DFT results

- MnC6O2N10H8 (Aea2): HSE theoretical bandgap energy 4.29 eV
- Ti3NbAs5 (P-62m): r2SCAN+rVV10 heat of formation -0.67 eV per atom
- W4Si3 (P4/nmm): r²SCAN average volume per atom 14.3 Å³ per atom
- ZrFe5Ge (P4/nmm): r²SCAN heat of formation -0.23 eV per atom
- InSbSe3 (R3m): r2SCAN+rVV10 magnetic moment per atom 0.00 μB per atom
- MgZn2GaN3 (R3m): r²SCAN modulus of rigidity 81 GPa, E-modulus 205 GPa
- Th2Tc3Co (C2/m): r²SCAN heat of formation -0.11 eV per atom
- VO2 (C2/c): r2SCAN+U heat of formation -2.37 eV per atom; vs expt.: VO2 (P21/c): formation enthalpy = -713.8 kJ/mol (298 K, Kubaschewski thermochemical tables)
- TbSn3Bi5 (Pm): r2SCAN+rVV10 average volume per atom 33.3 Å³ per atom
- Y2CrC2 (Pnma), double counting: fixed, bands: pbesol, kelvin: 600: PBEsol+DMFT at 600 K with a fixed double counting, paramagnetic paramagnetic DMFT band gap 0.0 eV, DMFT mass enhancement 1.32, DMFT electronic specific heat coefficient per formula unit 10.9 mJ/(mol K²), largest long-lived local moment along one axis in paramagnetic DMFT 0.41 Bohr magnetons, maximum root-mean-square z component of the instantaneous local moment in DMFT 1.89 Bohr magnetons
- L10 CoPd, double counting: fixed, kelvin: 600: PBEsol+DMFT at 600 K with a fixed double counting relative DMFT spectral weight of the magnetic ions at the poorer gap edge (taken as 0 for no gap or a gap set by a wide band) 0.00 %, site-averaged persistent magnetic moment μ_Co in DMFT 1.80 Bohr magnetons
- MgVO2 (I41/amd): r2SCANh heat of formation -2.75 eV per atom
- Fe2AlVO6 (R3): r2SCAN+U heat of formation -2.30 eV per atom
- NaIn4Bi3 (P-3m1): a search for other structures (r2SCAN+rVV10, from learned potentials' guesses) energy difference E(lowest other structure found) − E(crystal) -22 meV/atom
- MgAg4Bi2 (P4_2/mnm): r2SCAN+rVV10 volumetric mass density 9.24 g/cm³, energy relative to competing phases 142 meV/atom, crystal binding energy relative to isolated atoms 2.73 eV per atom, total density of states (TDOS) at EF 0.24 per eV per atom
- YMgTiN3 (Pnma): r²SCAN average volume per atom 13.5 Å³ per atom
- Pt4Ge (P4/nbm): r²SCAN average volume per atom 16.0 Å³ per atom
- π-yttrium borate: r2SCAN+rVV10 average volume per atom 10.8 Å³ per atom; vs expt.: YBO3 (Cmcm): volume = 10.89 Å³/atom (diffraction)
- Na4Fe3AlO8 (P1): r2SCAN+U volumetric mass density 3.24 g/cm³, energy relative to competing phases 14 meV/atom
- NiPd (R-3m): r²SCAN volumetric mass density 10.44 g/cm³, energy relative to competing phases 49 meV/atom, crystal binding energy relative to isolated atoms 4.34 eV per atom, total density of states (TDOS) at EF 0.49 per eV per atom
- Ba2CuTaTe5 (P-1): r²SCAN volumetric mass density 6.21 g/cm³, energy relative to competing phases 77 meV/atom, crystal binding energy relative to isolated atoms 4.09 eV per atom, total density of states (TDOS) at EF 0.25 per eV per atom
- L12 Ni3Pd (Pm-3m): GGA-PBEsol magnetic moment per atom 0.58 μB per atom; vs expt.: Ni0.75Pd0.25 (alloy, Fm-3m): saturation moment per atom = 0.59 μB
- (20-21)-oriented Hf2Mn3Si surface (P6_3/mmc): r²SCAN surface energy γ 2.22 J m-2
- BaLaO2 (P6_3/mmc): r²SCAN heat of formation -2.91 eV per atom